With PBE, we obtain for Ga3AlN4 (R-3m) (biaxially strained by -0.75% in the (0001) plane) a me* of 0.26 m_e. Calculations on MnSi2 (I4/mcm) with LDA yield a computed energy band gap of 0.00 eV. Calculations on CaHgSnSe3 (P-6) with PBEsol (remark: doubtful: it relaxed to a cell whose proportions differ from the given one's by over 8%) yield a formation energy from the elements of -0.59 eV per atom. Calculations on RbI (P63/mmc) (1 GPa, wurtzite starting geometry) with PBE yield a ρ of 3.019 g/cm³, a mean nearest-neighbor separation of 3.533 Å and a shortest Rb nearest-neighbor distance of 3.533 Å. Experiment gives RbI (Fm-3m) at ambient pressure a density of 3.56 g/cm³ (273 K). Calculations on LiMg2 (P-3m1) with PBEsol yield a lattice parameter a of 3.148 Å, a c-axis length of 15.14 Å, a ρ of 1.420 g/cm³, a mean nearest-neighbor separation of 3.080 Å and a shortest Mg nearest-neighbor distance of 3.053 Å. With PBEsol, we obtain for Au3Pd5Sn8 (Pm) a formation energy from the elements of -0.42 eV per atom. With revPBE, we obtain for YScIn2N4 (P4/mmm) (remark: doubtful: the gap is so narrow that the bands may be crossed or inverted) a computed energy band gap of 0.10 eV. With HSE06, we obtain for a sheet of ZnWO4 (+2% biaxial strain in its plane) a computed minimum direct energy gap of 5.104 eV. Calculations on LiFe2P2O8 (Cm) with r²SCAN yield a total magnetic moment per atom of 0.00 Bohr magnetons per atom. Calculations on KAuS (Cmcm) (ε_[001] = -0.8%, uniaxial) with r²SCAN yield a me* of 0.47 m_e. Calculations on Sn3Si (R3m) with r²SCAN yield a volume per atom of 31.2 A^3/atom. Calculations on WReO6 (P4/mmm) (biaxially strained by +3% in the (110) plane) with r²SCAN yield a computed energy band gap of 0.00 eV. With LDA, we obtain for GaAlPAs (P3m1) a volume per atom of 21.2 A^3/atom. With PBEsol, we obtain for CoFe2 (Fmmm) (-3% biaxial strain parallel to (001), zero out-of-plane strain) a density of electronic states g(E) within roughly 0.2 eV on either side of the Fermi level of 0.814 states/eV per atom, an average Fermi velocity of 3.534 10⁵ m/s, a spin polarisation in the vicinity of the Fermi level of -29.03 % and a highest spin moment of any atom of 2.426 Bohr magnetons. With HSE06, we obtain for SiPS3 (Pc) a computed energy band gap of 2.44 eV. With PBEsol, we obtain for ScInO3 (R32) a volume per atom of 12.1 A^3/atom. With PBE, we obtain for ThCr2Si2-type BaNi2As2 (ε_[001] = +3%, uniaxial) a density of electronic states g(E) within roughly 0.2 eV on either side of the Fermi level of 0.795 states/eV per atom. Calculations on Cu2O (Pn-3m) (biaxially strained by +2.4% in the (001) plane) with GW (G0W0 from PBE) yield a computed minimum direct energy gap of 0.917 eV. Measurements on unstrained Cu2O (cuprite, cubic Pn-3m) find an optical gap of 2.0 eV (single crystal, 300 K, Cu K-edge RIXS). With Stillinger-Weber (force field), we obtain for CdZn3Te4 (P3m1) a volume per atom of 29.7 A^3/atom. With PBE0@PBE, we obtain for HfSi5N8 (I-4) (ε_[001] = +0.8%, uniaxial) a computed minimum direct energy gap of 5.542 eV. With PBEsol, we obtain for a sheet of ZrSnSe4 a vacuum work function of 5.84 eV. With MACE-MPA-0 (machine-learned potential), we obtain for EuZnTe2 (R-3m) a volume per atom of 29.8 A^3/atom. With PBEsol, we obtain for Nd2CuO4-type La2PdO4 a volume per atom of 14.5 A^3/atom. In experiments on it, the volume is 14.82 Å³/atom (diffraction). Calculations on Ba2SrIrO6 (Fm-3m) with PBEsol (remark: not the ground state; doubtful) yield a density of electronic states g(E) within roughly 0.2 eV on either side of the Fermi level of 0.886 states/eV per atom and a spin polarisation in the vicinity of the Fermi level of 27.74 %.